{"formula": "ordered AlP0.5As0.5", "sg": "P3m1", "case": "+3% uniaxial strain along [0001]", "xc": "DFT-LDA", "remark": "without LO-TO splitting", "highest phonon wavenumber at q = 0 (without LO–TO splitting) [cm-1]": 443}
{"formula": "NaLi6BiO6", "sg": "R-3m", "xc": "MACE-MPA-0 (machine-learned potential)", "remark": "without LO-TO splitting", "highest phonon wavenumber at q = 0 (without LO–TO splitting) [cm-1]": 584}
{"formula": "1T-platinum ditelluride", "xc": "PBE+D3(BJ)", "remark": "without LO-TO splitting", "highest phonon wavenumber at q = 0 (without LO–TO splitting) [cm-1]": 170}
{"formula": "Mo3Nb", "sg": "Pm-3m", "xc": "DFT (PBEsol)", "remark": "without LO-TO splitting", "highest phonon wavenumber at q = 0 (without LO–TO splitting) [cm-1]": 250}
{"formula": "beta-Zr2N2S", "case": "+3% uniaxial strain along [1-100], other dimensions held", "xc": "r2SCAN meta-GGA", "remark": "without LO-TO splitting", "highest phonon wavenumber at q = 0 (without LO–TO splitting) [cm-1]": 649}
{"formula": "HfSiC2", "sg": "R3m", "case": "+1.5% biaxial strain in the (0001) plane", "xc": "DFT (PBE)", "remark": "without LO-TO splitting", "highest phonon wavenumber at q = 0 (without LO–TO splitting) [cm-1]": 756}
{"formula": "PbSrHfSnO6", "sg": "Pmmm", "xc": "MACE-MPA-0 (machine-learned potential)", "remark": "without LO-TO splitting", "highest phonon wavenumber at q = 0 (without LO–TO splitting) [cm-1]": 763}
{"formula": "carbon", "case": "2D slab, +1% uniaxial strain in its plane, at right angles to a shortest lattice vector", "xc": "DFT (PBE)", "remark": "without LO-TO splitting", "highest phonon wavenumber at q = 0 (without LO–TO splitting) [cm-1]": 1542}
{"formula": "MoSi2-type Au2Al", "sg": "I4/mmm", "case": "-1% uniaxial strain along [001]", "xc": "DFT (PBEsol)", "remark": "without LO-TO splitting", "highest phonon wavenumber at q = 0 (without LO–TO splitting) [cm-1]": 197}
{"formula": "Al4PAsSb2", "sg": "Cm", "xc": "r2SCAN meta-GGA", "remark": "without LO-TO splitting", "highest phonon wavenumber at q = 0 (without LO–TO splitting) [cm-1]": 412}
{"formula": "Nb3Sr2BaO9", "sg": "P4/mmm", "xc": "SevenNet-0 (machine-learned potential)", "remark": "without LO-TO splitting", "highest phonon wavenumber at q = 0 (without LO–TO splitting) [cm-1]": 597}
{"formula": "Pb2BiVO6", "sg": "Amm2", "xc": "SevenNet-0 (machine-learned potential)", "remark": "without LO-TO splitting", "highest phonon wavenumber at q = 0 (without LO–TO splitting) [cm-1]": 801}
{"formula": "AlBN2", "sg": "R3m", "case": "at 5 GPa", "xc": "DFT (PBEsol)", "remark": "without LO-TO splitting", "highest phonon wavenumber at q = 0 (without LO–TO splitting) [cm-1]": 1039}
{"formula": "molybdenum diselenide", "case": "2D slab", "xc": "DFT (PBEsol)", "remark": "without LO-TO splitting", "highest phonon wavenumber at q = 0 (without LO–TO splitting) [cm-1]": 355}
{"formula": "ordered GaP0.5Sb0.5", "sg": "P3m1", "xc": "DFT (PBEsol)", "remark": "without LO-TO splitting", "highest phonon wavenumber at q = 0 (without LO–TO splitting) [cm-1]": 340}
{"formula": "ZrNbO4", "sg": "P-4m2", "xc": "MACE-MPA-0 (machine-learned potential)", "remark": "without LO-TO splitting", "highest phonon wavenumber at q = 0 (without LO–TO splitting) [cm-1]": 566}
{"formula": "ordered InP0.5As0.5", "sg": "P-4m2", "xc": "revPBE+D3(BJ)", "remark": "without LO-TO splitting", "highest phonon wavenumber at q = 0 (without LO–TO splitting) [cm-1]": 305}
{"formula": "InGa3Te2Se2", "sg": "P3m1", "case": "-2.4% biaxial strain in the (0001) plane, other dimensions held", "xc": "SevenNet-0+D3(BJ) (machine-learned potential)", "remark": "without LO-TO splitting", "highest phonon wavenumber at q = 0 (without LO–TO splitting) [cm-1]": 278}
{"formula": "KZnErH6", "sg": "P3m1", "xc": "MACE-MPA-0 (machine-learned potential)", "remark": "not the ground state; without LO-TO splitting", "highest phonon wavenumber at q = 0 (without LO–TO splitting) [cm-1]": 1439}
{"formula": "rock-salt InN", "sg": "Fm-3m", "xc": "DFT (PBEsol)", "remark": "without LO-TO splitting", "highest phonon wavenumber at q = 0 (without LO–TO splitting) [cm-1]": 277, "experiment": "InN (F-43m): highest zone-centre phonon 457 cm⁻¹ (film, Raman scattering)"}
{"formula": "ordered Si0.5Ge0.5", "sg": "Pmma", "case": "+1% biaxial strain in the (001) plane", "xc": "Tersoff (force field)", "remark": "without LO-TO splitting", "highest phonon wavenumber at q = 0 (without LO–TO splitting) [cm-1]": 503, "experiment": "Si0.5Ge0.5 (diamond-type random alloy, Fd-3m): highest zone-centre phonon 490 cm⁻¹ (film, 300 K, Raman scattering)"}
{"formula": "TiHfSr2O6", "sg": "Pmm2", "xc": "SevenNet-l3i5+D3(BJ) (machine-learned potential)", "remark": "without LO-TO splitting", "highest phonon wavenumber at q = 0 (without LO–TO splitting) [cm-1]": 767}
{"formula": "CuBiO2", "sg": "P3m1", "xc": "MACE-MPA-0 (machine-learned potential)", "remark": "without LO-TO splitting", "highest phonon wavenumber at q = 0 (without LO–TO splitting) [cm-1]": 326}
{"formula": "gold monochloride", "sg": "P63mc", "xc": "PBE+D3", "remark": "without LO-TO splitting", "highest phonon wavenumber at q = 0 (without LO–TO splitting) [cm-1]": 305}
{"formula": "aluminum nitride", "sg": "F-43m", "case": "+1.6% biaxial strain in the (001) plane", "xc": "DFT (PBE)", "remark": "without LO-TO splitting", "highest phonon wavenumber at q = 0 (without LO–TO splitting) [cm-1]": 626, "experiment": "AlN (F-43m): highest zone-centre phonon 646 cm⁻¹ (film, infrared spectroscopic ellipsometry)"}
{"formula": "BiZn2Br", "sg": "R3m", "xc": "DFT-LDA", "remark": "without LO-TO splitting", "highest phonon wavenumber at q = 0 (without LO–TO splitting) [cm-1]": 210}
{"formula": "magnesium metasilicate ilmenite", "case": "+2% uniaxial strain along [0001], other dimensions held", "xc": "DFT (PBEsol)", "remark": "without LO-TO splitting", "highest phonon wavenumber at q = 0 (without LO–TO splitting) [cm-1]": 755, "experiment": "unstrained MgSiO3 (R-3): highest zone-centre phonon 802 cm⁻¹ (powder, 293 K, Raman spectroscopy)"}
{"formula": "Pb2HfNbO6", "sg": "Pmm2", "xc": "DFT (PBEsol)", "remark": "without LO-TO splitting", "highest phonon wavenumber at q = 0 (without LO–TO splitting) [cm-1]": 657}
{"formula": "LiAu2SbI6", "sg": "P4/m", "xc": "PBE+D3(BJ)", "remark": "without LO-TO splitting", "highest phonon wavenumber at q = 0 (without LO–TO splitting) [cm-1]": 295}
{"formula": "ordered Cd0.5Hg0.5Se", "sg": "P3m1", "case": "-1.5% biaxial strain in the (11-20) plane", "xc": "DFT (PBEsol)", "remark": "without LO-TO splitting", "highest phonon wavenumber at q = 0 (without LO–TO splitting) [cm-1]": 186}
{"formula": "gadolinium oxyselenide", "sg": "I4/mmm", "xc": "MACE-MPA-0+D3(BJ) (machine-learned potential)", "remark": "without LO-TO splitting", "highest phonon wavenumber at q = 0 (without LO–TO splitting) [cm-1]": 512}
{"formula": "tetragonal diplatinum silicide", "xc": "CHGNet 0.3.0 (machine-learned potential)", "remark": "doubtful; without LO-TO splitting", "highest phonon wavenumber at q = 0 (without LO–TO splitting) [cm-1]": 212}